DFT results

Au2SnS3 (space group #9) | DFT (PBE) | formation energy: -0.20 eV/atom
VWSe4 (space group #187), in the TaWSe4 lattice | DFT (PBE) | magnetic moment: 0.15 μB/atom
Li2MnO2 (space group #164), under uniaxial strain of +1.5% in the [0001] direction | PBEsol+U (remark: without LO-TO splitting) | highest zone-center phonon: 574 cm-1
SiSe2 (space group #122) | PET-OMat-S (machine-learned potential) (remark: doubtful: it includes the strain energy of another functional's geometry) | formation energy: -0.40 eV/atom [experimental value: SiSe2 (Ibam): formation enthalpy = -180 kJ/mol (298 K, thermochemical tables)]
WMoS2Se2 (space group #156) | HSE06 hybrid DFT | computed band gap: 1.25 eV [experimental value: WMoS2Se2 (alloy, P63/mmc): optical gap = 1.74 eV (nanostructure, UV-Vis absorbance)]
B11 TiAg (space group P4/nmm) | DFT (PBE) | volume: 17.6 Å³/atom [experimental value: TiAg (P4/mmm): volume = 17.17 Å³/atom (diffraction)]
Cd3SeTe2 (space group #156), P3m1 configuration, 17% heteroatomic pairs | DFT-LDA | formation energy: -0.29 eV/atom
rutile MnO2 | DFT-LDA (remark: not the ground state) | magnetic moment: 1.00 μB/atom
NaLiAs2Se4 (space group Cm), -1% uniaxial strain along [010] | DFT (PBEsol) | computed band gap: 0.55 eV
antifluorite Mg2Sn (space group #225), pressure: 1 GPa | LDA+SOC | density of states within about 0.2 eV of the Fermi level: 0.097 states/eV per atom
Nb2O5 (space group #63) | PBE+D3(BJ) | volume: 14.1 Å³/atom [experimental value: Nb2O5 (C2/c): volume = 11.91 Å³/atom (diffraction)]
Ge2BiSb3Te8 (space group #8) | HSE06@PBE (remark: doubtful: the step to a band edge, which was taken from another method's bands, may not hold here) | computed smallest direct gap: 0.522 eV